Computed values

formula  symmetry  system  experimental value  method  cell volume per atom [Å3/atom]
rubidium hexachlorotitanate (Rb$_{2}$TiCl$_{6}$)  P$\bar{3}$m1  -  Rb2TiCl6 (Fm-3m): volume 27.13 Å³/atom (diffraction)  PET-OMat-S (machine-learned potential)  29.8
SrO2  Cmcm  -3% uniaxial strain along [100]  unstrained SrO2 (I4/mmm): volume 13.76 Å³/atom (diffraction)  GAM  17.8
iron monosilicide (FeSi)  Pm$\bar{3}$m  (110) in-plane biaxial strain of +2%  -  TM  10.4
VWS2Te2  P3m1  -  -  rVV10  22.3
Ga$_{4}$PN$_{2}$Sb  P$\bar{4}$m2  -  -  HSE06 hybrid DFT  17.1
RuB2  Pmmn  -  volume 8.97 Å³/atom (diffraction)  PET-OMat-S (machine-learned potential)  9.0
AgCuHgSnTe$_{4}$  I$\bar{4}$  external pressure of 8 GPa  -  r²SCAN+rVV10+SOC  27.8
Sr$_{2}$AlO$_{4}$  I4/mmm  -  -  HSE12s  12.7